Relaxed structures from a DFT study of Ta on Zr's site in PbZrO3 (Pbam)

They can include metastable forms and reference structures, such as a clean host or a free molecule. Learned potentials proposed many of the starting structures, and made any amorphous part.

A periodic cell (O48Pb16TaZr15, charge +1), relaxed in r2SCAN with forces of up to 0.16 eV/Å left:
80
Lattice="-5.9157 0 8.2202 5.9157 0 8.2202 0 11.8259 0" pbc="T T T"
O 0.229 2.937 1.829
O -0.176 8.98 1.811
Ta 1.432 4.455 2.063
Zr -1.423 7.365 2.051
O 0.054 5.823 2.151
O 0.015 0.029 2.425
O 1.566 4.136 4.021
Pb 1.154 1.435 4.127
O -1.321 1.858 4.107
Pb -1.808 4.432 4.12
Pb 1.812 7.393 4.144
O -1.612 7.714 4.102
O 1.33 9.985 4.108
Pb -1.135 10.346 4.119
O 0.002 0.004 5.786
O -2.974 5.909 5.833
O 2.949 5.903 5.778
O -2.964 0.007 6.015
O 2.959 0 6.023
O 0.002 5.914 6.023
Zr -1.54 1.471 6.161
Zr 4.384 1.464 6.162
Zr 1.419 4.452 6.154
Zr -1.422 7.372 6.166
Zr -4.379 10.361 6.157
Zr 1.538 10.358 6.168
O 3.148 3.111 6.324
O 0.193 2.821 6.384
O -2.771 3.102 6.412
O -3.142 8.735 6.393
O 2.756 8.712 6.389
O -0.195 9.009 6.394
O -1.19 1.165 8.223
O 4.746 1.187 8.23
Pb -4.696 1.544 8.212
Pb 1.194 1.543 8.226
Pb -1.738 4.391 8.237
Pb 4.171 4.369 8.215
O 1.767 4.746 8.202
O -1.778 7.039 8.219
O 4.142 7.035 8.218
Pb 1.746 7.436 8.223
Pb -4.153 7.465 8.215
Pb -1.21 10.29 8.226
Pb 4.72 10.279 8.216
O -4.739 10.686 8.215
O 1.179 10.676 8.222
O -4.185 4.712 8.302
O 0.165 2.834 10.03
O -3.138 8.736 10.023
O 2.805 8.732 10.039
O -0.172 8.977 10.033
O -2.838 3.112 10.081
O 3.147 3.093 10.053
Zr -1.549 1.476 10.286
Zr 4.367 1.457 10.284
Zr 1.425 4.446 10.278
Zr -1.427 7.375 10.271
Zr -4.376 10.362 10.275
Zr 1.543 10.352 10.277
O 2.959 0.006 10.421
O -0.017 5.896 10.416
O -2.951 11.822 10.426
O -3.017 5.858 10.58
O 2.962 5.91 10.629
O -0.01 11.822 10.635
Pb 1.147 1.459 12.33
O -1.316 1.85 12.329
O 1.612 4.085 12.342
Pb 1.819 7.364 12.34
O -1.654 7.713 12.317
O 1.329 9.98 12.323
Pb -1.152 10.373 12.329
Pb -1.778 4.441 12.353
O -0.009 11.819 14.003
O -0.02 5.885 14.243
Zr 1.424 4.441 14.391
Zr -1.422 7.369 14.38
O 0.2 2.808 14.618
O -0.189 8.993 14.616

A periodic cell (O48Pb16TaZr15, charge -1), relaxed in r2SCAN with forces of up to 0.11 eV/Å left:
80
Lattice="-5.9157 0 8.2202 5.9157 0 8.2202 0 11.8259 0" pbc="T T T"
O -0.147 8.956 1.784
O 0.258 2.846 1.878
Ta 1.429 4.438 2.046
O -0.054 5.695 2.004
Zr -1.368 7.322 2.069
O -0.029 11.813 2.444
O 1.501 4.191 4.029
Pb 1.159 1.476 4.147
O -1.251 1.863 4.106
Pb -1.842 4.227 4.096
Pb 1.846 7.486 4.143
O -1.601 7.606 4.1
O 1.337 9.998 4.108
Pb -1.119 10.351 4.101
O -0.053 11.78 5.756
O -3.008 0.06 5.982
O 2.91 0.054 6.019
O 2.872 5.946 5.953
Zr 1.401 4.463 6.132
O -3.125 6.052 6.07
Zr -1.384 7.36 6.13
Zr -1.546 1.477 6.181
Zr 4.385 1.464 6.174
O -2.759 3.121 6.155
O 3.195 3.143 6.165
Zr -4.378 10.375 6.161
Zr 1.524 10.374 6.19
O 0.263 2.727 6.319
O -0.224 5.684 6.306
O -3.047 8.834 6.434
O -0.144 8.965 6.449
O 2.849 8.821 6.462
Pb 4.287 4.599 8.062
Pb -4.095 7.443 8.13
O -1.202 1.225 8.218
O 4.726 1.247 8.228
Pb -4.698 1.602 8.214
Pb 1.206 1.617 8.221
O 1.731 4.497 8.183
O 4.197 7.093 8.197
Pb 4.694 10.136 8.188
O -4.727 10.727 8.204
O 1.193 10.713 8.233
O -4.239 4.487 8.308
Pb -1.543 4.705 8.294
O -1.749 7.109 8.254
Pb 1.844 7.433 8.27
Pb -1.246 10.155 8.26
O -3.075 8.828 9.948
O 2.867 8.81 10.006
O -0.173 8.971 10.046
O 0.202 2.773 10.083
O -0.19 5.723 10.113
Zr 1.423 4.471 10.246
Zr -4.383 10.376 10.249
Zr -1.561 1.496 10.258
Zr 4.368 1.465 10.266
O -2.846 3.101 10.259
O 3.143 3.098 10.305
Zr 1.543 10.361 10.263
O -2.962 0.013 10.433
O -3.088 5.864 10.446
O 2.847 6.018 10.401
O 2.925 0.046 10.456
Zr -1.5 7.39 10.459
O -0.045 11.802 10.689
Pb 1.152 1.512 12.309
O -1.279 1.863 12.325
O 1.515 4.303 12.338
O -0.636 7.3 12.325
Pb 1.759 7.417 12.313
O 1.328 9.967 12.324
Pb -1.132 10.4 12.29
Pb -1.767 4.28 12.358
O -0.055 11.783 13.958
Zr -1.459 7.384 14.199
Zr 1.431 4.465 14.412
O -0.214 5.674 14.515
O 0.239 2.744 14.582
O -0.132 8.95 14.647

A periodic cell (O48Pb16TaZr15, charge -3), relaxed in r2SCAN:
80
Lattice="-5.9157 0 8.2202 5.9157 0 8.2202 0 11.8259 0" pbc="T T T"
O 0.139 2.937 1.81
O -0.283 9.141 2.01
Zr -1.331 7.358 2.136
O 0.193 5.929 2.215
Ta 1.564 4.427 2.346
O 0.069 0.099 2.396
Pb 1.21 1.347 4.127
O -1.35 1.8 4.119
O 0.742 3.842 4.064
Pb -1.674 4.136 4.092
Pb 1.382 7.119 4.051
O -1.927 7.473 4.114
O 1.343 10.242 4.121
Pb -1.102 10.396 4.134
O 0.055 0.081 5.848
Zr 1.522 4.438 5.931
O 0.127 6.003 5.986
O -2.88 11.749 6.03
Zr -1.377 7.38 6.112
O 3.042 11.726 6.062
Zr -1.518 1.445 6.211
Zr 4.384 1.431 6.167
O -0.285 9.135 6.197
Zr 1.576 10.31 6.166
Zr -4.388 10.407 6.198
O 2.984 2.906 6.261
O -2.833 3.062 6.262
O -3.241 8.664 6.268
O 2.788 8.697 6.27
O 0.09 2.896 6.421
O 3.192 5.744 6.353
O -2.854 5.871 6.467
Pb -4.179 7.293 8.003
Pb 1.227 1.885 8.143
O 4.673 1.276 8.21
O 1.657 4.346 8.173
Pb -1.848 4.421 8.16
O -1.492 7.572 8.184
Pb -1.219 10.094 8.222
Pb 4.692 10.086 8.235
O 1.181 10.449 8.225
O -4.72 10.471 8.233
O -1.268 1.271 8.25
Pb -4.68 1.88 8.314
Pb 4.082 4.421 8.25
O 4.437 7.552 8.279
O -4.248 4.377 8.351
Pb 1.801 7.306 8.433
O 3.081 5.869 10.018
O 0.123 2.897 10.129
O -2.763 5.721 10.117
O 0.23 6.141 10.116
Zr 4.415 1.453 10.241
O -2.977 2.908 10.199
O 3.107 3.07 10.238
O -3.139 8.684 10.217
O 2.702 8.675 10.18
O -0.242 9.098 10.22
Zr -1.544 1.433 10.286
Zr 1.399 4.483 10.299
Zr -1.452 7.375 10.274
Zr -4.345 10.308 10.291
Zr 1.544 10.409 10.258
O -2.869 11.718 10.411
O 3.027 11.78 10.408
O 0.068 0.056 10.69
Pb 1.097 1.507 12.323
O -1.31 1.841 12.335
Pb -1.856 4.49 12.283
O -1.425 7.504 12.332
Pb 1.649 7.625 12.321
O 1.362 9.997 12.331
Pb -1.16 10.251 12.318
O 1.679 4.456 12.351
O 0.08 0.061 13.972
Zr 1.397 4.475 14.383
Zr -1.457 7.379 14.381
O -0.233 9.099 14.47
O 0.122 2.907 14.57
O 0.235 6.142 14.571

A periodic cell (O48Pb16TaZr15, charge -2, atomic moments summing to 0.6 μB), relaxed in r2SCAN with forces of up to 0.17 eV/Å left:
80
Lattice="-5.9157 0 8.2202 5.9157 0 8.2202 0 11.8259 0" pbc="T T T"
O -0.158 8.964 1.881
O 0.241 2.808 2.006
Ta 1.424 4.42 2.041
O -0.06 5.693 1.981
Zr -1.367 7.305 2.059
O -0.035 11.797 2.462
O 1.496 4.361 4.017
Pb 1.143 1.479 4.12
O -1.317 1.825 4.109
Pb -1.781 4.175 4.08
O -1.621 7.447 4.106
O 1.346 9.991 4.105
Pb -1.113 10.335 4.05
Pb 1.822 7.39 4.169
O -0.063 11.758 5.734
O -3.008 0.053 6.045
O 2.883 0.079 6.043
Zr 4.37 1.478 6.146
Zr 1.402 4.429 6.118
Zr -1.377 7.36 6.134
Zr -1.546 1.451 6.193
O 0.274 2.698 6.21
O -2.745 3.115 6.194
O 3.21 3.189 6.188
Zr -4.383 10.381 6.189
Zr 1.526 10.392 6.16
O -0.213 5.678 6.333
O -3.085 5.977 6.335
O -3.06 8.783 6.337
O 2.852 8.811 6.325
O 2.794 5.987 6.404
O -0.133 8.945 6.415
Pb 4.189 4.623 8.039
O -1.172 1.306 8.222
O 4.734 1.353 8.219
Pb -4.699 1.694 8.197
Pb 1.215 1.712 8.247
O 1.52 4.241 8.211
Pb -1.591 4.767 8.25
Pb -4.065 7.439 8.164
Pb 1.861 7.444 8.2
O 4.31 7.358 8.186
Pb 4.721 10.014 8.184
O -4.708 10.614 8.231
O 1.227 10.613 8.212
O -4.476 4.273 8.263
O -1.654 7.247 8.28
Pb -1.201 10.079 8.274
O -0.163 8.976 10.035
O -3.148 5.863 10.123
O 2.877 5.961 10.134
O -3.074 8.8 10.054
Zr 4.366 1.458 10.248
O 0.229 2.724 10.218
O -2.9 3.088 10.205
O 2.845 8.77 10.163
Zr 1.541 10.371 10.243
Zr -1.582 1.521 10.273
O 3.141 3.088 10.28
Zr 1.425 4.469 10.268
O -0.214 5.721 10.266
Zr -4.369 10.375 10.267
O -2.969 0.015 10.391
O 2.943 0.025 10.419
Zr -1.507 7.393 10.499
O -0.033 11.768 10.635
Pb 1.11 1.512 12.294
O -1.353 1.642 12.318
O 1.7 4.367 12.334
Pb 1.748 7.603 12.291
O -0.598 7.707 12.329
O 1.356 9.989 12.332
Pb -1.13 10.445 12.285
Pb -1.532 4.56 12.367
O -0.06 11.742 14.023
Zr -1.461 7.397 14.176
O 0.274 2.69 14.44
Zr 1.446 4.44 14.392
O -0.254 5.655 14.36
O -0.104 8.938 14.65

A periodic cell (O48Pb16TaZr15, atomic moments summing to 0.5 μB), relaxed in r2SCAN with forces of up to 0.22 eV/Å left:
80
Lattice="-5.9157 0 8.2202 5.9157 0 8.2202 0 11.8259 0" pbc="T T T"
O 0.233 2.904 1.841
O -0.139 8.951 1.803
Ta 1.453 4.433 2.06
O 0.013 5.772 2.087
Zr -1.403 7.333 2.063
O -0.021 0.002 2.407
O 1.502 4.168 4.033
O -1.285 1.873 4.106
Pb -1.813 4.274 4.113
O -1.68 7.673 4.094
O 1.295 10 4.097
Pb -1.126 10.372 4.082
Pb 1.172 1.462 4.177
Pb 1.681 7.427 4.158
O 2.869 5.974 5.763
O -0.055 11.776 5.772
O -3.039 0.097 6.014
O 2.88 0.082 6.004
O -3.14 6.068 5.966
Zr 1.424 4.445 6.15
Zr -1.381 7.351 6.121
Zr -1.532 1.468 6.182
Zr 4.388 1.457 6.159
O -2.686 3.178 6.248
O 3.227 3.17 6.229
Zr 1.541 10.347 6.171
Zr -4.367 10.368 6.156
O 0.297 2.717 6.327
O -0.225 5.649 6.259
O 2.874 8.79 6.346
O -3.017 8.851 6.464
O -0.118 8.939 6.453
Pb -4.123 7.446 8.114
O -1.191 1.223 8.222
O 4.735 1.246 8.223
Pb -4.68 1.539 8.235
Pb 1.207 1.5 8.237
Pb 4.24 4.447 8.198
Pb -1.611 4.579 8.242
O 1.806 4.654 8.188
O -1.757 7.027 8.208
O 4.155 7.01 8.228
Pb -1.238 10.201 8.222
Pb 4.739 10.211 8.22
O -4.731 10.746 8.217
O 1.226 10.718 8.214
O -4.184 4.585 8.301
Pb 1.769 7.393 8.306
O -3.018 8.858 9.894
O 2.867 8.803 9.988
O -0.121 8.924 9.973
O 0.202 2.789 10.068
O -2.868 3.086 10.2
O 3.183 3.138 10.187
O -0.101 5.817 10.195
Zr -1.555 1.504 10.281
Zr 4.376 1.462 10.274
Zr 1.423 4.447 10.259
Zr -1.497 7.38 10.333
Zr -4.355 10.369 10.26
Zr 1.544 10.354 10.261
O 2.929 0.048 10.426
O -2.957 0.016 10.45
O -3.036 5.839 10.524
O 2.845 6.021 10.504
O -0.041 11.783 10.658
Pb 1.146 1.506 12.34
O -1.283 1.84 12.33
O 1.564 4.21 12.337
Pb 1.738 7.352 12.309
O -1.115 7.538 12.342
O 1.331 9.957 12.326
Pb -1.137 10.383 12.275
Pb -1.757 4.433 12.419
O -0.082 11.735 13.986
Zr 1.443 4.439 14.415
O -0.178 5.694 14.419
Zr -1.424 7.364 14.36
O 0.284 2.715 14.565
O -0.058 8.882 14.741

A periodic cell (O48Pb16TaZr15, charge -4, atomic moments summing to 0.6 μB), relaxed in r2SCAN:
80
Lattice="-5.9157 0 8.2202 5.9157 0 8.2202 0 11.8259 0" pbc="T T T"
O -0.087 3.105 1.684
O -0.057 8.911 1.707
O 0.151 5.932 1.9
Zr -1.388 7.316 2.068
O 0.136 0.171 2.244
O 1.036 4.249 4.037
Pb 1.185 1.402 4.091
O -1.254 1.838 4.082
Pb 1.87 7.529 4.121
O -1.454 7.559 4.099
O 1.296 10.092 4.082
Pb -1.735 4.319 4.173
Pb -1.285 10.232 4.463
O -0.031 11.805 5.842
O -2.92 11.798 5.87
O 2.965 0.045 5.957
O -2.915 5.908 5.981
O 2.863 6.042 6.027
Zr 4.393 1.543 6.141
O -2.903 2.975 6.128
Zr 1.491 4.431 6.114
O -2.973 8.911 6.086
Zr -4.4 10.38 6.139
Zr -1.541 1.492 6.213
Zr -4.441 4.431 6.228
O 0.104 6.008 6.167
Zr -1.439 7.29 6.197
O 2.867 8.824 6.161
Zr 1.584 10.389 6.157
O -0.164 9.04 6.251
O 0.137 2.847 6.451
O 2.958 2.975 6.46
Pb 1.701 7.23 8.007
O -1.297 1.052 8.214
O 4.616 1.184 8.202
Pb 1.286 1.626 8.182
O 1.653 4.775 8.225
O 4.152 7.355 8.212
O -1.619 7.534 8.241
Pb -1.25 10.13 8.223
Pb 4.736 10.082 8.18
O 1.257 10.532 8.219
O -4.654 10.648 8.19
Pb -4.782 1.55 8.317
O -4.133 4.519 8.368
Pb 4.272 4.375 8.487
Pb -4.262 7.232 8.586
Pb -1.502 4.326 8.723
O 0.254 2.767 9.928
O 3.007 3.01 10.056
Zr -1.611 1.543 10.21
O -3.097 8.752 10.241
O -0.275 9.147 10.158
Zr 4.346 1.446 10.274
O -3.617 2.392 10.304
Zr 1.351 4.563 10.316
O 0.641 6.55 10.32
Zr -1.289 7.27 10.254
O 2.834 8.739 10.31
Zr 1.551 10.335 10.26
Zr -4.362 10.364 10.273
Ta -4.354 4.307 10.353
O 3.213 5.716 10.44
O -3.161 6.073 10.423
O 2.927 0.012 10.472
O -2.793 11.651 10.45
O 0.017 0.064 10.667
Pb -1.673 4.405 11.902
Pb -1.224 10.371 12.11
Pb 1.148 1.462 12.258
O -1.317 1.923 12.263
O 1.572 4.303 12.339
Pb 1.821 7.536 12.29
O -1.523 7.55 12.303
O 1.249 9.986 12.31
O 0.035 0.087 13.984
Zr -1.362 7.308 14.368
O 0.121 5.988 14.546
O -0.133 8.987 14.636
O 0.075 2.937 14.656

A periodic cell (O48Pb16TaZr15, charge -1), relaxed in r2SCAN:
80
Lattice="-5.9157 0 8.2202 5.9157 0 8.2202 0 11.8259 0" pbc="T T T"
O -0.121 8.944 1.765
Zr -1.385 7.386 2.031
O 0.109 5.844 2.094
O 0.267 2.809 2.181
O -0.051 11.776 2.372
O 1.671 4.162 3.994
Pb -1.808 4.381 3.998
Pb 1.218 1.684 4.064
O -1.452 1.77 4.144
Pb 1.821 7.344 4.08
O -1.573 7.714 4.079
O 1.321 10.008 4.102
Pb -1.122 10.441 4.106
O 2.936 5.94 5.803
O -0.091 11.724 5.846
O -2.968 5.95 5.855
O 0.033 5.932 5.939
O -2.986 0.052 6.079
O 2.904 0.072 6.097
Zr 4.399 1.474 6.133
Zr -1.372 7.394 6.134
Zr 1.55 10.386 6.137
Zr -1.517 1.487 6.186
O 0.284 2.732 6.197
O 3.198 3.169 6.24
Zr 1.405 4.46 6.159
Zr -4.347 10.378 6.158
Zr -4.443 4.461 6.266
O -3.068 8.773 6.346
O -0.084 8.95 6.447
O -2.814 3.066 6.518
O 2.836 8.786 6.45
O -1.069 1.155 8.221
O 4.717 1.441 8.22
Pb 1.263 1.506 8.207
Pb -4.689 1.677 8.161
Pb 4.237 4.375 8.206
O 1.675 4.651 8.204
O 4.171 7.053 8.22
O -1.67 7.154 8.227
Pb -4.072 7.455 8.204
Pb 1.769 7.512 8.209
Pb -1.157 10.309 8.194
Pb 4.791 10.266 8.17
O -4.683 10.617 8.215
O 1.203 10.728 8.221
O -5.096 4.042 8.27
Pb -1.865 4.572 8.28
O -2.883 3.068 10.023
O 2.835 8.762 10.023
O -0.102 8.963 10.013
Ta -4.427 4.461 10.144
O -3.108 8.73 10.08
Zr -1.522 1.482 10.247
O 0.268 2.745 10.23
O 3.208 3.167 10.159
O 2.939 0.065 10.35
Zr 4.413 1.481 10.291
Zr 1.404 4.462 10.257
Zr -1.373 7.416 10.304
Zr -4.351 10.377 10.259
Zr 1.561 10.393 10.284
O -2.942 0.006 10.357
O 0.035 5.943 10.507
O -2.981 5.885 10.638
O 2.972 5.925 10.617
O -0.062 11.752 10.594
O -1.429 1.727 12.29
Pb 1.208 1.663 12.335
Pb 1.851 7.366 12.334
O -1.616 7.735 12.345
O 1.324 10.014 12.323
Pb -1.131 10.455 12.298
O 1.7 4.114 12.373
Pb -1.803 4.431 12.432
O -0.104 11.709 14.105
O 0.264 2.694 14.297
O -0.029 5.85 14.275
Zr -1.396 7.383 14.386
O -0.1 8.92 14.674

A periodic cell (O48Pb16TaZr15, charge -4, atomic moments summing to 0.7 μB), relaxed in r2SCAN with forces of up to 0.23 eV/Å left:
80
Lattice="-5.9157 0 8.2202 5.9157 0 8.2202 0 11.8259 0" pbc="T T T"
Zr -1.347 7.37 2.032
O -0.194 9.066 1.962
O 0.13 5.934 2.073
O 0.016 0.076 2.353
O -0.027 3.056 2.373
Pb 1.448 1.673 3.788
Pb -1.542 4.299 3.831
O 1.766 4.23 4.01
Pb -1.107 10.313 3.98
O -1.759 1.793 4.142
Pb 1.78 7.276 4.105
O -1.548 7.687 4.108
O 1.306 10.122 4.124
O 0.06 5.929 5.876
O -3.02 6.021 5.947
O 2.818 6.142 6.05
O -0.197 11.668 5.976
Zr -1.491 1.488 6.146
O 0.219 2.772 6.146
Zr 1.467 4.422 6.116
Zr 1.538 10.384 6.144
O -3.031 0.068 6.179
Zr -4.406 4.402 6.21
Zr -1.374 7.328 6.191
O -2.932 8.877 6.197
Zr -4.329 10.325 6.163
O 2.801 0.16 6.281
O 3.1 3.113 6.439
O -0.004 8.882 6.478
O 2.938 8.938 6.483
O -2.897 2.973 6.628
Pb -4.55 1.559 8.031
Pb 1.84 7.378 8.033
Pb 4.742 10.214 8.034
Pb 1.364 1.465 8.06
Pb -1.197 10.364 8.061
O -1.118 1.247 8.239
O 4.673 1.591 8.226
O -5.058 3.901 8.238
Pb 4.347 4.247 8.206
O 1.628 4.708 8.21
O 4.231 7.249 8.233
O -4.683 10.551 8.22
O 1.153 10.766 8.247
Pb -4.133 7.03 8.316
O -1.645 7.175 8.267
Pb -1.763 4.463 8.437
O -3.474 2.416 9.991
O 3.151 3.166 10.117
Ta -4.284 4.42 10.076
O -0.155 9.071 10.111
Zr -1.506 1.523 10.242
Zr 1.462 4.482 10.238
O -3.096 8.741 10.175
O 2.833 8.816 10.151
Zr -4.313 10.329 10.223
O 2.93 0.09 10.304
Zr 4.445 1.482 10.262
Zr -1.377 7.489 10.317
Zr 1.556 10.385 10.273
O 0.3 2.761 10.405
O -2.819 11.675 10.361
O -0.01 5.926 10.491
O 2.984 5.964 10.572
O -0.041 0.036 10.686
O -3.033 6.055 10.683
Pb -1.661 4.381 11.934
Pb 1.42 1.669 12.248
Pb -1.142 10.475 12.231
O -1.793 1.702 12.295
Pb 1.95 7.403 12.345
O 1.318 10.102 12.332
O 1.766 4.152 12.373
O -1.582 7.713 12.377
O 0.171 2.757 14.14
O -0.189 11.708 14.179
Zr -1.503 1.512 14.316
Zr -1.332 7.33 14.363
O 0.087 5.908 14.488
O -0.095 8.945 14.607

A periodic cell (O48Pb16TaZr15, charge -1), relaxed in r2SCAN with forces of up to 0.13 eV/Å left:
80
Lattice="-5.9157 0 8.2202 5.9157 0 8.2202 0 11.8259 0" pbc="T T T"
O 0.223 2.859 1.88
O 0.157 5.897 2.053
Zr -1.37 7.322 2.078
O -0.209 9.013 2.052
Ta 1.482 4.452 2.216
O 0.033 0.021 2.414
O 0.763 4.076 4.046
Pb 1.133 1.519 4.136
O -1.315 1.807 4.116
Pb -1.677 4.173 4.087
O -1.727 7.364 4.112
Pb 1.812 7.668 4.111
O 1.32 10.051 4.124
Pb -1.122 10.366 4.137
O 0.024 0.009 5.821
Zr 1.484 4.462 5.999
O 2.76 8.706 6.133
O -2.886 11.754 6.057
O 3.032 11.76 6.057
Zr -1.523 1.442 6.207
Zr 4.389 1.464 6.161
O 3.059 3.007 6.185
O 0.065 5.949 6.229
Zr -1.386 7.341 6.15
O -3.226 8.654 6.168
O -0.239 9.042 6.199
Zr -4.376 10.397 6.178
Zr 1.561 10.383 6.186
O 0.174 2.805 6.324
O -2.788 3.082 6.254
O -2.909 5.875 6.52
O 3.014 5.886 6.478
Pb -1.833 4.413 8.132
Pb -4.138 7.343 8.095
O 4.691 1.34 8.217
O -1.261 1.358 8.25
Pb 1.227 1.844 8.18
O 1.638 4.236 8.188
Pb 4.057 4.386 8.245
O 4.337 7.643 8.248
O -1.64 7.654 8.216
Pb -1.192 10.091 8.218
Pb 4.726 10.066 8.248
O -4.695 10.379 8.231
O 1.208 10.389 8.229
Pb -4.691 1.834 8.255
O -4.271 4.268 8.341
Pb 1.799 7.297 8.282
O 3.025 5.876 9.96
O -2.916 5.807 10.068
O 0.132 6.057 10.066
Zr 4.396 1.437 10.249
O 0.201 2.81 10.17
O 3.152 3.084 10.244
Zr -1.539 1.466 10.297
O -2.911 3.029 10.332
Zr 1.386 4.478 10.306
Zr -1.419 7.369 10.258
O 2.75 8.68 10.282
O -0.229 9.043 10.258
Zr -4.361 10.381 10.279
Zr 1.554 10.381 10.272
O -3.158 8.7 10.351
O -2.888 11.762 10.406
O 3.001 11.795 10.399
O 0.036 0.014 10.669
Pb -1.838 4.487 12.237
Pb 1.112 1.513 12.304
O -1.293 1.755 12.338
O 1.687 4.475 12.346
O -1.695 7.261 12.334
Pb 1.77 7.671 12.318
O 1.361 10.02 12.333
Pb -1.144 10.404 12.332
O 0.055 0.019 13.998
Zr 1.396 4.47 14.366
Zr -1.412 7.367 14.4
O -0.234 9.057 14.428
O 0.192 2.837 14.53
O 0.135 6.049 14.567

A periodic cell (O48Pb16TaZr15, charge -2, atomic moments summing to 0.7 μB), relaxed in r2SCAN with forces of up to 0.17 eV/Å left:
80
Lattice="-5.9157 0 8.2202 5.9157 0 8.2202 0 11.8259 0" pbc="T T T"
O 0.14 2.945 1.831
Zr -1.341 7.33 2.1
O -0.264 9.094 2.056
O 0.195 5.964 2.203
Ta 1.543 4.441 2.305
O 0.062 0.092 2.361
Pb 1.186 1.373 4.121
O -1.345 1.794 4.123
O 0.787 3.868 4.079
Pb -1.64 4.128 4.085
Pb 1.671 7.215 4.064
O -1.806 7.47 4.111
O 1.321 10.223 4.118
Pb -1.107 10.364 4.133
O 0.052 0.079 5.868
Zr 1.47 4.437 6.003
O 0.144 6.031 6.026
Zr -1.38 7.361 6.136
O -2.89 11.745 6.073
O 3.04 11.739 6.053
Zr -1.531 1.434 6.212
Zr 4.376 1.451 6.152
O 3.016 2.981 6.154
O -3.242 8.653 6.236
O 2.773 8.693 6.241
O -0.283 9.114 6.167
Zr 1.571 10.321 6.161
Zr -4.389 10.397 6.193
O -2.835 3.06 6.275
O 0.073 2.898 6.426
O 3.119 5.801 6.402
O -2.859 5.871 6.477
Pb -4.153 7.289 8.056
O 4.647 1.336 8.201
Pb 1.186 1.848 8.174
O 1.655 4.304 8.182
Pb -1.859 4.393 8.163
Pb 4.082 4.394 8.246
O -1.52 7.609 8.193
Pb -1.208 10.104 8.213
Pb 4.703 10.078 8.249
O -4.737 10.413 8.23
O 1.175 10.409 8.226
O -1.257 1.289 8.258
Pb -4.707 1.874 8.301
O -4.264 4.356 8.349
O 4.419 7.596 8.262
Pb 1.813 7.317 8.38
O 3.064 5.877 9.996
O 0.149 2.87 10.142
O -2.832 5.783 10.066
O 0.188 6.097 10.13
Zr 4.403 1.445 10.243
O -2.953 2.95 10.23
O 3.118 3.081 10.244
O -3.144 8.686 10.242
O 2.713 8.672 10.201
Zr -1.554 1.443 10.295
Zr 1.408 4.476 10.308
Zr -1.424 7.381 10.257
O -0.233 9.073 10.277
Zr -4.35 10.316 10.292
Zr 1.546 10.399 10.262
O -2.873 11.725 10.412
O 3.01 11.789 10.38
O 0.055 0.04 10.687
Pb 1.102 1.508 12.317
O -1.297 1.796 12.328
Pb -1.832 4.528 12.295
O -1.647 7.301 12.328
Pb 1.736 7.666 12.321
O 1.397 10.016 12.332
Pb -1.16 10.344 12.329
O 1.676 4.462 12.351
O 0.06 0.049 13.971
Zr 1.4 4.475 14.376
Zr -1.433 7.378 14.391
O -0.247 9.087 14.401
O 0.142 2.889 14.557
O 0.207 6.121 14.555
